Simulation summary

Q: What does PBE+D3(BJ) give for VSn4S10 (C2/m)?
A: The lattice constant a is 21.98 Å, the lattice constant b is 3.593 Å, the lattice constant c is 8.554 Å, the density is 4.349 g/cm³, the β of the conventional cell is 106.9 ° and the mean spacing of the layers is 5.705 Å.

Q: What does r²SCAN give for Li₄Nb₃Mn₃Te₂O₁₆ (Cm, no. 8) (remark: not the ground state)?
A: The lattice constant a is 10.96 Å, the lattice constant b is 6.024 Å and the lattice constant c is 10.46 Å.

Q: What does r²SCAN give for HfVO₄ (Pmn2₁, no. 31)?
A: The lattice constant a is 3.126 Å, the lattice constant b is 9.269 Å and the lattice constant c is 4.618 Å.

Q: What does PBE give for tetragonal TlInSe2 (I4/mcm)?
A: The lattice constant a is 8.275 Å, the lattice constant c is 6.970 Å, the density is 6.640 g/cm³, the mean distance to the nearest neighbour is 2.859 Å and the mean distance from In to its 4 nearest neighbours is 2.651 Å.
When it is measured, a = 8.064, c = 6.833 Å (diffraction) and the density is 7.18 g/cm³ (tetragonal, single crystal, 293 K).

Q: What does PBE give for ordered AlP₀.₅Sb₀.₅ (P4̄m2, no. 115)?
A: The lattice constant a is 4.137 Å and the lattice constant c is 5.872 Å.

Q: What does PBE give for Y₂BiO₂ (I4/mmm, no. 139)?
A: The lattice constant a is 3.888 Å, the lattice constant c is 13.58 Å, the density is 6.779 g/cm³, the mean distance to the nearest neighbour is 2.503 Å and the shortest distance between two atoms is 2.233 Å.
As measured, Y2BiO2 (I4/mmm) has a = 3.873, c = 13.264 Å (ThCr2Si2 type, polycrystal, nominal O content x = 1.6, excess interstitial O, powder XRD Rietveld).

Q: What does PBE give for hexagonal LiO (P63/mmc)?
A: The lattice constant a is 3.159 Å, the lattice constant c is 7.679 Å, the density is 2.296 g/cm³, the mean distance to the nearest neighbour is 1.808 Å and the shortest distance between two atoms is 1.549 Å.
Experiment gives it a = 3.142, c = 7.65 Å (experimental geometry quoted from Föppl) and a density of 2.31 g/cm³.

Task: estimate the PBE+D3(BJ) result for a substitutional Se impurity at the S site in TaMoS₂Te₂ (P6̄m2, no. 187) (1/8 substitution).
Answer: lattice constant a 3.381 Å, lattice constant c 12.93 Å, mean distance from the doped site to its 3 nearest neighbours 2.623 Å and change in volume per atom 1.145 %

Task: estimate the PBE result for ZrGeSi (Fdd2, no. 43).
Answer: lattice constant a 5.201 Å, lattice constant b 9.115 Å, lattice constant c 8.843 Å, density 6.082 g/cm³, mean distance to the nearest neighbour 2.707 Å and shortest distance between two atoms 2.690 Å

Q: What does PBEsol give for a substitutional Na impurity at the Mg site (site 1 of 2) in Mg₂SiO₄ (P3̄m1, no. 164) (dopant: Na, 25%)?
A: The lattice constant a is 5.991 Å, the lattice constant c is 4.936 Å, the mean distance from the doped site to its 6 nearest neighbours is 2.279 Å and the change in volume per atom is 4.467 %.

Q: What does PBE give for Cd substituting for Sn in Cu2SnBi (P-6m2) (1 in 8)?
A: The lattice constant a is 4.311 Å, the lattice constant c is 5.154 Å, the mean distance from the doped site to its 6 nearest neighbours is 2.821 Å and the change in volume per atom is -0.392 %.

Q: What does PBEsol give for ordered Ga₀.₅Al₀.₅N (Pmc2₁, no. 26)?
A: The lattice constant a is 3.150 Å, the lattice constant b is 5.443 Å and the lattice constant c is 5.100 Å.

Task: estimate the r²SCAN result for orthorhombic SrZrO₃ (Pnma, no. 62).
Answer: lattice constant a 5.844 Å, lattice constant b 8.218 Å, lattice constant c 5.801 Å, density 5.408 g/cm³, mean distance to the nearest neighbour 2.187 Å and shortest distance between two atoms 2.101 Å
Experiment gives it a = 4.1 Å (perovskite, on the paper's own axes) and a density of 5.48 g/cm³.

Task: estimate the PBE result for zinc-blende BP.
Answer: lattice constant a 4.546 Å, density 2.954 g/cm³, mean distance to the nearest neighbour 1.969 Å and shortest distance between two atoms 1.969 Å
As measured, it has a = 4.538 Å (zincblende, 298 K) and a density of 2.9 g/cm³ (sphalerite, low-temperature form).

Task: estimate the PBEsol result for a substitutional Hg impurity at the Ga site in Cr₃Ga (Pm3̄n, no. 223) (dopant: Hg, 25%).
Answer: lattice constant a 4.599 Å, mean distance from the doped site to its 12 nearest neighbours 2.646 Å and change in volume per atom 3.616 %

Q: What does LDA give for K₂NiAs₂ (Cmcm, no. 63)?
A: The lattice constant a is 6.389 Å, the lattice constant b is 13.51 Å, the lattice constant c is 5.600 Å, the density is 3.940 g/cm³, the mean distance to the nearest neighbour is 2.668 Å and the shortest distance between two atoms is 2.311 Å.
Measurements on it find a = 6.606, b = 13.867, c = 5.745 Å (diffraction, on the paper's own axes).

Q: What does PBEsol give for ordered W₀.₆Mo₀.₄ (C2/m, no. 12)?
A: The lattice constant a is 12.95 Å, the lattice constant b is 4.452 Å, the lattice constant c is 2.719 Å, the density is 15.90 g/cm³, the mean distance to the nearest neighbour is 2.718 Å and the β of the conventional cell is 98.03 °.

Q: What does r²SCAN give for InGa2SbBi2 (P3m1)?
A: The lattice constant a is 4.547 Å and the lattice constant c is 11.11 Å.

Q: What does PBEsol give for an ultrathin sheet of ordered W₀.₅Mo₀.₅Se₂?
A: The lattice constant a is 3.271 Å, the lattice constant b is 5.666 Å, the mean distance to the nearest neighbour is 2.520 Å, the height between the outermost atoms is 3.340 Å and the mean distance from Se to its 3 nearest neighbours is 2.521 Å.

Q: What does PBE give for a (110) slab of Ni (around 9 Å in thickness)?
A: The lattice constant a is 2.487 Å, the lattice constant b is 3.516 Å, the mean distance to the nearest neighbour is 2.420 Å and the height between the outermost atoms is 7.276 Å.

Q: What does PBE+D3(BJ) give for a substitutional Tl impurity at the Sr site in SrSnNCl (R3m, no. 160) (dopant: Tl, 14.3%)?
A: The lattice constant a is 3.665 Å, the lattice constant c is 22.75 Å, the mean distance from the doped site to its 6 nearest neighbours is 2.876 Å and the change in volume per atom is -1.030 %.

Q: What does PBEsol give for Fe3P (I-4)?
A: The lattice constant a is 8.897 Å and the lattice constant c is 4.314 Å.
Experimentally, it has a = 9.11, c = 4.458 Å (D0_e).

Q: What does PBE give for VMo₃N₄ (P3̄m1, no. 164)?
A: The lattice constant a is 2.844 Å and the lattice constant c is 11.18 Å.

Q: What does r²SCAN give for a substitutional Ni impurity at the Pt site in PtHg₂ (P4/mmm, no. 123) (1/8 substitution)?
A: The lattice constant a is 4.760 Å, the lattice constant c is 2.948 Å, the mean distance from the doped site to its 10 nearest neighbours is 2.779 Å and the change in volume per atom is -1.417 %.